First-principles data

- trigonal Hf2Ti3NbN6 [P-3m1, #164]: r2SCAN+rVV10 volume per atom 10 A^3/atom
- Li2O [Pnma], -2.4% biaxial strain in the (001) plane: rigid-ion Morse (force field) volume per atom 8 A^3/atom; vs experiment: unstrained Li2O (Fm-3m): volume = 8.23 Å³/atom (diffraction)
- cubic LiCu3TiTe4 [P-43m, #215]: hybrid DFT (HSE06) (remark: without LO-TO splitting) highest-frequency Γ mode without LO–TO splitting 297 1/cm
- hexagonal close-packed Pb, starting from the C2/m structure: PET-OMAD-S (machine-learned potential) (remark: without LO-TO splitting) highest-frequency Γ mode without LO–TO splitting 61 1/cm